[DFT (r2SCAN)] MgCu2-type ZrZn2, In replacing Zn, 1-in-16 replacement (remark: doubtful): DOS within ~0.4 eV of EF = 0.889 states/eV per atom
[DFT (PBEsol)] Hf1 O9 Sr3 Ta2 [Cmmm, orthorhombic]: ΔEf = -3.14 eV/atom
[DFT (r2SCAN)] Ge3 Si2 Sn1(0 1 0) surface [Imm2, orthorhombic], H-passivated thin film, t = 18.2 Å: E_vac − E_CBM = 3.53 eV
[HSE06@PBE] 2H-WTe2, two-dimensional crystal, 2-layer-thick film: E_vac − E_VBM = 4.77 eV
[DFT (PBEsol)] Al1 Cu2 O4 Sc1 [C2/m, monoclinic]: ΔEf = -2.23 eV/atom
[DFT (PBEsol)] Hf2 Pd1(1 1 0) surface [I4/mmm, tetragonal], d_slab = 11.5 Å: average distance from each atom to its closest neighbor = 2.773 angstrom, slab thickness d between the centres of the outermost atoms = 9.105 angstrom, shortest interatomic distance d_min = 2.704 angstrom
[DFT (r2SCAN)] WGeSi [Cm], As substituting for Si (next to 5 Ge and 5 W), 1 in 12: ΔE_sub = 1.05 eV
[rev-vdW-DF2] ordered W0.5Mo0.5Se0.5Te1.5 [P3m1, trigonal], Br replacing Te (site 3 of 3), 1-in-12 replacement: ΔE_sub = -0.01 eV
[DFT (PBE)] K1 Mn1 P1 [P4/nmm, tetragonal], Rb replacing K, biaxial ε∥ = -1.5% on (001), 12.5% Rb (remark: not the ground state): DOS within ~0.4 eV of EF = 0.690 states/eV per atom, spin polarisation near the Fermi level = -35.31 %, net spin magnetization integrated over the cell = 13.04 μ_B, largest atomic spin magnetic moment = 1.726 μ_B
[hybrid DFT (HSE06)] ordered Hf0.5Zr0.5Se2(1 0 0) surface [I-4m2, tetragonal], d_slab = 5.3 Å: E_vac − E_CBM = 4.77 eV
[HSE06@PBE] As1 In1, film with its surfaces parallel to the (110) planes, ≈9 Å thick, As → N substitution at the outermost As sites (remark: doubtful: the gap is so narrow that the bands may be crossed or inverted): calculated bandgap = 0.09 eV
[DFT (r2SCAN)] B4 Co1 Fe3 Ni4 [Amm2, orthorhombic]: total magnetic moment per atom = 0.77 μB per atom
[optB88-vdW] CaF2-type CoSi2(1 1 1) surface, d_slab = 15.3 Å (remark: doubtful: it includes the strain energy of another functional's geometry): surface formation energy = 1.57 J m⁻²
[DFT (PBE)] Hf1 O8 Si2 Sn1 [P-1, triclinic]: ΔEf = -2.44 eV/atom
[DFT (r2SCAN)] Cs1 Lu1 S2(11-20) surface [R-3m, rhombohedral], d_slab = 8.1 Å: E_vac − E_VBM = 4.41 eV
[MACE-MPA-0 (machine-learned potential)] In2CS [P3m1] (remark: without LO-TO splitting): ω_max(Γ) = 445 cm-1
[DFT (PBEsol)] Ba1 Cd1 F1 P1(1 0 0) surface [P4/nmm, tetragonal], d_slab = 6.6 Å: E_vac − E_VBM = 3.70 eV
[PBE+D3(BJ)] Sr2F3Cl [R3m], (11-20) surface, 6.3 Å film: E_vac − E_CBM = 1.39 eV
[DFT (r2SCAN)] ε-Ti2N(0 0 1) surface [P4_2/mnm, tetragonal], d_slab = 4.6 Å: DOS within ~0.2 eV of EF = 0.993 states/eV per atom
[PBE+D3] 4H-SnS2 [P63mc], sheet, 5 layers: calculated direct band gap = 1.508 eV; vs experiment: bulk SnS2 (P-3m1): smallest direct gap 2.88 eV (optical measurement)
[DFT (PBE)] Au1 Co1 [P4/mmm, tetragonal]: calculated bandgap = 0.00 eV
[DFT (PBEsol)] Bi2 Se3, Sb replacing Se (3-fold site) in a sheet, x_Sb = 16.7%: z_max − z_min of the atomic positions = 7.404 angstrom, ⟨dNN⟩ (dopant site, 3-fold coordination) = 3.053 angstrom, relative variation of the area per atom = -0.915 %
[DFT (PBEsol)] alpha-GaF3, neutral F-site vacancy, 32-atom simulation cell: mean outward displacement of first-shell atoms from the defect site = 0.034 angstrom, largest atomic shift in the host crystal = 0.077 angstrom
[DFT (PBEsol)] Al2 Cu1(1 1 0) surface [Pmmm, orthorhombic], d_slab = 4.3 Å: vacuum work function = 4.44 eV